At the r2SCAN+rVV10 level, CsTl₃Cd₆Te₈ (space group P3̄m1, No. 164) shows a G of 12 GPa and an E of 32 GPa.
At the r2SCAN+rVV10 level, SiB₂O₅ (space group C222₁, No. 20) shows a G of 24 GPa and an E of 55 GPa.
According to r2SCAN meta-GGA, Cr₃Fe₃Ge₂B (space group P6̄2m, No. 189) has a G of 68 GPa and an E of 170 GPa.
At the r2SCAN+U level, CdFe2SnO6 (space group Pbcm) shows a G of 71 GPa and an E of 189 GPa.
According to r2SCAN+U, La₃TiO₆ (space group P1̄, No. 2) has a G of 40 GPa and an E of 108 GPa.
At the r2SCAN meta-GGA level, FePd₂Al₃ (space group P3̄m1, No. 164) shows a G of 74 GPa and an E of 191 GPa.
According to r2SCAN+U, CaTi₂O₄ (space group Pmmn, No. 59) has a G of 65 GPa and an E of 165 GPa.
At the r2SCAN meta-GGA level, Co3Ni2Cu8 (space group R-3m) shows a G of 65 GPa and an E of 174 GPa.
According to r2SCAN meta-GGA, FeCoSi (space group F-43m) has a G of 78 GPa and an E of 205 GPa.
According to r2SCAN meta-GGA, manganese(II) phosphide (space group R32, No. 155) has a G of 27 GPa and an E of 70 GPa.
According to r2SCAN+rVV10, BNO₄ (space group P2₁, No. 4) has a G of 11 GPa and an E of 26 GPa.
At the r2SCAN+rVV10 level, wurtz-stannite Ag₂CdSiS₄ shows a G of 15 GPa and an E of 42 GPa.
At the r2SCAN+U level, Mg₇Mo₂O₁₀ (space group C2, No. 5) shows a G of 70 GPa and an E of 179 GPa.
At the DFT (PBEsol) level, NiPdAu₃ (space group Cm, No. 8) shows a G of 43 GPa and an E of 121 GPa.
According to r2SCAN+rVV10, BeB2C2 (space group Pmmn) has a G of 164 GPa and an E of 389 GPa.
According to r2SCAN meta-GGA, Th₄Mn₂Ni₈Be₃Si₃As₄N₄ (space group I4/mmm, No. 139) has a G of 57 GPa and an E of 147 GPa.
At the r2SCAN meta-GGA level, SrFe₅P₃ (space group Cmcm, No. 63) shows a G of 58 GPa and an E of 145 GPa.
According to r2SCAN meta-GGA, yttrium orthoaluminate (space group Imma, No. 74) has a G of 107 GPa and an E of 274 GPa.
According to r2SCAN meta-GGA, ThMn₂Ga₂ (space group I4/mmm, No. 139) has a G of 56 GPa and an E of 141 GPa.
At the r2SCAN meta-GGA level, LiMn2Zn (space group F-43m) shows a G of 36 GPa and an E of 91 GPa.
At the r2SCAN meta-GGA level, Sc2Co2Ru2SnSb (space group P4mm) shows a G of 96 GPa and an E of 241 GPa.
According to r2SCAN meta-GGA, LiTiO₂ (space group Imma, No. 74) has a G of 119 GPa and an E of 292 GPa.
According to r2SCAN meta-GGA, corundum-type Ti2O3 (space group R-3c) has a G of 97 GPa and an E of 256 GPa. In experiments on Ti2O3 (R-3c), the shear modulus is 93.92 GPa (α-Al2O3 type, 300 K, Hill average of single-crystal constants, ultrasonic pulse).
According to r2SCAN meta-GGA, Ir₆In₂B (space group Fm3̄m, No. 225) has a G of 110 GPa and an E of 291 GPa.
At the r2SCAN+rVV10 level, ScHg2Sn (space group Cmcm) shows a G of 19 GPa and an E of 52 GPa.
According to r2SCAN meta-GGA, TaFeB (space group P6̄2m, No. 189) has a G of 187 GPa and an E of 454 GPa.
At the r2SCAN meta-GGA level, Y2Mn4GaGe3 (space group Amm2) shows a G of 53 GPa and an E of 131 GPa.
According to r2SCAN+rVV10, MgMn2Te3 (space group I4/mmm) has a G of 16 GPa and an E of 41 GPa.
At the r2SCAN meta-GGA level, chromium diboride (space group Cmmm, No. 65) shows a G of 202 GPa and an E of 481 GPa. In experiments on CrB2 (P6/mmm), the shear modulus is 175 GPa (single crystal, 300 K, rectangular parallelepiped resonance) and the Young's modulus is 422.5 GPa (single crystal, 300 K, rectangular parallelepiped resonance).
According to r2SCAN+U, Mn4Ta2O9 (space group P-3c1) has a G of 56 GPa and an E of 150 GPa.
According to r2SCAN+rVV10, CdFe2Te4 (space group I-4) has a G of 12 GPa and an E of 31 GPa.
At the r2SCAN meta-GGA level, TiNbVIn (space group P4/mmm, No. 123) shows a G of 54 GPa and an E of 141 GPa.